Computed values

PET-OMat-S (machine-learned potential) run on Co2Cu2Al3 (space group I4mm) finished: energy of formation = -0.33 eV per atom
rev-vdW-DF2 run on delta-GaSe (space group #186) finished: volume = 25.0 Å³ per atom [observed: volume = 24.41 Å³/atom (diffraction)]
SevenNet-0 (machine-learned potential) run on tetragonal Pb₄Hf₃RuO₁₂ (space group #123) (remark: without LO-TO splitting) finished: top optical phonon = 725 cm⁻¹
r2SCAN+D3(BJ)-ATM run on C6Cl2N4S2 (space group P21/c) finished: mean electron mass = 1.93 electron masses
r2SCAN+rVV10 run on tetragonal NbO (space group #129) finished: density of states within about 0.2 eV of the Fermi level = 0.700 states/eV per atom, mean Fermi velocity = 3.389 10⁵ m/s
EAM (force field) run on Fe5Co3 (space group I4/mmm) finished: elastic constant C44 = 126.2 GPa, Poisson's ratio (Hill average) = 0.327, longitudinal speed of sound in a polycrystal = 5.813 km/s, transverse speed of sound in a polycrystal = 2.948 km/s, elastic Debye temperature = 436.4 K
PBEsol+D3 run on orthorhombic MgHg₅S₆ (space group #21) (remark: without LO-TO splitting) finished: top optical phonon = 369 cm⁻¹
MN12-SX run on antifluorite Mg₂Ge, (111)-plane biaxial strain: +1% finished: calculated smallest direct gap = 1.010 eV [observed: unstrained Mg2Ge (fluorite, Fm-3m): smallest direct gap = 1.6 eV (Γ15 to Γ1 transition, from optical spectra)]
r2SCAN50 run on hexagonal Rb₂AgCuTe₂ (space group #187) finished: calculated smallest direct gap = 3.668 eV
r2SCAN run on orthorhombic ZrNb₃Si₂ (space group #42), (010)-plane biaxial strain: -1% finished: lattice constant a = 5.103 Å, lattice constant b = 9.029 Å, lattice constant c = 8.705 Å, density = 7.057 g/cm³, mean distance to the nearest neighbour = 2.631 Å, shortest distance from Nb to its first shell of neighbours = 2.639 Å
LDA run on orthorhombic W₃C₂ (space group #63) finished: density of states within about 0.2 eV of the Fermi level = 0.328 states/eV per atom
PBEsol run on rhombohedral W₅Al₂C₃ (space group #166), P = 10 GPa finished: volume = 12.2 Å³ per atom
PET-OMat-S (machine-learned potential) run on Li2MgY3S6 (space group C2/m) finished: shear modulus (Hill average) = 36.63 GPa, Young's modulus (Hill average) = 91.52 GPa, Poisson's ratio (Hill average) = 0.249, longitudinal speed of sound in a polycrystal = 5.631 km/s, transverse speed of sound in a polycrystal = 3.255 km/s, elastic Debye temperature = 397.0 K
PBEsol run on orthorhombic Hf₂Zr₂CrN₅ (space group #71), FM state finished: lattice constant a = 3.156 Å, lattice constant b = 4.484 Å, lattice constant c = 15.65 Å, density = 9.919 g/cm³, mean distance to the nearest neighbour = 2.193 Å
SCAN run on orthorhombic InGaPAs (space group #31) finished: calculated band gap = 0.79 eV
PBEsol run on AgAu3Sb (space group C2/c) finished: energy of formation = 0.02 eV per atom
rev-vdW-DF2 run on C2HgN2Se2 (space group C2/m) finished: hole mass (harmonic mean over directions) = 0.983 m_e
r2SCAN run on tetragonal Zr₄NO (space group #109), [001] axis strained uniaxially by -2% finished: volume = 15.9 Å³ per atom
AM05 run on trigonal HfTi₂SiC₄ (space group #156) finished: mean electron mass = 0.63 electron masses
PBEsol run on tetragonal RbInHf₂O₆ (space group #123) finished: lowest optical phonon at the zone centre (negative if imaginary) = -60.82 cm⁻¹, mean electronic relative permittivity = 4.388, long-wavelength refractive index (mean over directions) = 2.095
HSE06 run on YNi4Si6 (space group I-42m) finished: density of states within about 0.4 eV of the Fermi level = 0.275 states/eV per atom
rSCAN run on monoclinic MgCuGaTe₃ (space group #8) finished: calculated smallest direct gap = 0.631 eV
WC run on Rh2CoAl3 (space group P4/mmm) (remark: doubtful: the smearing may have much effect on the result) finished: spin polarisation near the Fermi level = 9.06 %, largest spin moment on one atom = 0.188 μB
PBEsol run on monoclinic Sc₅Si₄ (space group #12) finished: energy of formation = -0.82 eV per atom
LDA run on rhombohedral HfTi₃C₃Si (space group #160), [0001] axis strained uniaxially by -0.5% finished: density of states within about 0.2 eV of the Fermi level = 0.282 states/eV per atom
PBEsol run on orthorhombic Ba₆Zn₂GaIn₃ (space group #71) finished: calculated band gap = 0.00 eV
r2SCAN run on tetragonal Sr₂IrO₄ (space group #139) finished: lattice constant a = 3.929 Å, lattice constant c = 12.68 Å, density = 7.323 g/cm³, mean distance to the nearest neighbour = 2.125 Å [observed: a = 3.89, c = 12.92 Å (K2MgF4 type)]
PET-OMat-S (machine-learned potential) run on tetragonal Rb₂NbBr₄I₂ (space group #139) (remark: without LO-TO splitting) finished: top optical phonon = 220 cm⁻¹
PBEsol run on GeNb2C2Sn (space group I-4m2) finished: volume = 17.3 Å³ per atom
PBEsol+DMFT run on Co4PdPt3 (space group Cm), +2.25% shear strain between [100] and [010] finished: largest lasting moment of a d shell in the paramagnet = 1.435 μB, largest instantaneous moment of a d shell = 1.841 μB, mass enhancement of the quasiparticles = 3.005
EAM (force field) run on rhombohedral PdAg₆ (space group #166) finished: volume = 17.2 Å³ per atom
HSEsol run on tetragonal WPdNi₆ (space group #123) finished: density of states within about 0.2 eV of the Fermi level = 0.315 states/eV per atom